DFT results

Sn$_{2}$Mg$_{2}$As$_{3}$ (11-20) surface (R3m, No. 160), d$_{slab}$ = 6.1 Å by DFT (PBE) => γ$_{surf}$ 0.46 J/m²
wurtzite InP (P63mc), (11-20) surface, 10.4 Å film by DFT (r2SCAN) => average nearest-neighbor distance 2.530 Å, film thickness measured between the outermost atomic centers 8.718 Å, minimum distance between any two atoms 2.491 Å
Ga$_{3}$As$_{2}$P (I-4m2, No. 119) by PBE0@PBE => calculated max. energy gap near E$_{F}$ 2.312 eV, calculated gap between the highest occupied and lowest unoccupied levels 2.312 eV
thallium bismuth telluride (TlBiTe$_{2}$) (R-3m, No. 166), (10-10)-oriented surface, d$_{slab}$ = 6.6 Å by RPBE => VBM depth below vacuum 4.19 eV
BiSeCl (Pnma), (001) surface, 7.8 Å film by DFT (r2SCAN) (remark: doubtful: it includes the strain energy of another functional's geometry) => γ$_{surf}$ 0.10 J/m²
Ge2Si3 (Cm), neutral Ge vacancy (next to 4 Si), 30-atom cell by rSCAN (remark: doubtful: the moment doesn't fit the electron count, so bands are partly filled on this k-mesh) => total spin magnetic moment of the cell 0.667 μ_B, largest local spin magnetic moment μ$_{spin}$ 0.130 μ_B
TaC (P63mc) by DFT (PBE) => formation energy from the elements -0.10 eV atom⁻¹ [expt.: TaC (Fm-3m): formation enthalpy = -143.6 kJ/mol (298 K)]
SC16 gallium arsenide (001) surface, d$_{slab}$ = 10.6 Å by HSE03 => calculated lowest direct bandgap 1.059 eV [expt.: bulk GaAs (F-43m): band gap = 1.43 eV (bulk)]
hexagonal GaTe (P63/mmc) by vdW-DF-cx (remark: doubtful: it includes the strain energy of another functional's geometry) => formation energy from the elements -0.30 eV atom⁻¹ [expt.: GaTe (C2/m): formation enthalpy = -78.8 kJ/mol, or -0.40835 eV/atom (298 K, calorimetry)]
BiSb$_{3}$Te$_{6}$, 2D slab by DFT (PBE) => electron affinity (EA) 4.24 eV
Fe2P-type dinickel phosphide (10-10) surface, d$_{slab}$ = 15.1 Å by DFT (r2SCAN) => mean density of states in a window of roughly ±0.2 eV centred on E$_{F}$ 0.543 states/eV per atom
ordered GaAs$_{0.25}$P$_{0.75}$ (P-43m, No. 215) by DFT-LDA => calculated bandgap 1.20 eV [expt.: GaAs0.25P0.75 (alloy, F-43m): band gap = 2.12 eV (300 K, indirect, single-crystal epitaxial film, optical measurement)]
GaRu$_{3}$ (P6$_{3}$/mmc, No. 194) by DFT (PBE) => length of lattice vector a 5.450 Å, unit cell dimension c 4.358 Å, mass density 11.05 g cm⁻³, average nearest-neighbor distance 2.671 Å, minimum distance between any two atoms 2.671 Å
BiCdS$_{2}$Br (C2/m, No. 12) by DFT (PBE) => minimum distance between any two atoms 2.603 Å
monoclinic gallium oxide (100) surface, d$_{slab}$ = 18.2 Å by HSE06@PBE => electron affinity (EA) 4.75 eV [expt.: electron affinity = 4 eV (single crystal, (100) face, photoemission spectroscopy)]
CuAuPtCo (Pmm2, No. 25) by DFT (PBE) => magnetic moment per atom 0.58 μB/atom